First-principles data

| Compound | Symmetry | System | Method | Result | observed |
|---|---|---|---|---|---|
| AlTa | P-6m2 | - | DFT-PBE | lattice constant a 2.937 Å; lattice constant c 4.630 Å; density 9.983 g/cm³; mean distance to the nearest neighbour 2.870 Å; shortest distance between two atoms 2.870 Å | - |
| 2H-gold | - | In_Au, sublattice concentration 1/36 | DFT-PBE | lattice constant a 2.909 Å; lattice constant c 4.929 Å; mean distance from the doped site to its 12 nearest neighbours 2.957 Å; change in volume per atom 0.516 % | - |
| ordered Sb2Se1.5Te1.5 | P-1 | - | DFT-r2SCAN | lattice constant a 4.176 Å; lattice constant b 7.231 Å; lattice constant c 10.61 Å | - |
| Zr2Hf2CN3 | R3m | - | DFT-r2SCAN | lattice constant a 3.245 Å; lattice constant c 31.80 Å | - |
| MoN | P63/mmc | - | DFT-PBE | lattice constant a 2.858 Å; lattice constant c 11.39 Å; density 9.064 g/cm³; mean distance to the nearest neighbour 2.164 Å; shortest distance between two atoms 2.148 Å | MoN (hexagonal): density 9.2 g/cm³ (298 K) |
| Pd2CuPAs | Pmm2 | - | DFT-PBEsol | lattice constant a 3.830 Å; lattice constant b 4.097 Å; lattice constant c 5.447 Å; density 7.427 g/cm³; mean distance to the nearest neighbour 2.364 Å; mean distance from Cu to its 6 nearest neighbours 2.517 Å | - |
| ordered Sn0.5Ge0.5Se2 | - | 2D slab | DFT-PBEsol | lattice constant a 3.689 Å; lattice constant b 6.404 Å; mean distance to the nearest neighbour 2.593 Å; height between the outermost atoms 3.127 Å; mean distance from Se to its 3 nearest neighbours 2.634 Å | - |
| Ta3B4 | Immm | Ti substituting for Ta (12-fold site), 1 in 15 | DFT-PBEsol | lattice constant a 3.117 Å; lattice constant b 3.271 Å; lattice constant c 13.96 Å; mean distance from the doped site to its 12 nearest neighbours 2.429 Å; change in volume per atom -0.466 % | - |
| AlBNSb | R3m | Ge_Al, sublattice concentration 1/7 | DFT-PBEsol | lattice constant a 3.442 Å; lattice constant c 17.29 Å; mean distance from the doped site to its 3 nearest neighbours 2.406 Å; change in volume per atom 2.619 % | - |
| ordered Sc0.75In0.25N | Cmmm | - | DFT-PBEsol | lattice constant a 6.347 Å; lattice constant b 9.066 Å; lattice constant c 3.199 Å | - |
| Zn2CdMgO4 | Cm | - | DFT-PBEsol | lattice constant a 12.14 Å; lattice constant b 3.326 Å; lattice constant c 5.785 Å; density 5.343 g/cm³; mean distance to the nearest neighbour 1.994 Å; β of the conventional cell 118.1 ° | - |
| MgTa2O6 | P42/mnm | Hf substituting for Ta, 1 in 8 | DFT-PBEsol | lattice constant a 4.740 Å; lattice constant c 9.227 Å; mean distance from the doped site to its 6 nearest neighbours 2.060 Å; change in volume per atom 0.989 % | - |
| NaH2AlCO5 | Imma | - | DFT (LDA) | lattice constant a 5.536 Å; lattice constant b 6.613 Å; lattice constant c 10.14 Å | a = 5.585, b = 6.759, c = 10.425 Å (diffraction, on the paper's own axes) |
| Ba2ZrTiO6 | P4mm | Cl substituting for O (next to 2 Zr), 1 in 24 | DFT-PBE | lattice constant a 5.787 Å; lattice constant c 4.470 Å; mean distance from the doped site to its 2 nearest neighbours 2.488 Å; change in volume per atom 4.783 % | - |
| chalcopyrite silver selenogallate | I-42d | - | DFT-PBE | lattice constant a 6.046 Å; lattice constant c 11.27 Å | a = 5.96 Å |
| MoTaS4 | P-6m2 | ε_biaxial = -1.2%, strain plane (0001) | PBE+D3(BJ) | lattice constant a 3.188 Å; lattice constant c 12.04 Å | - |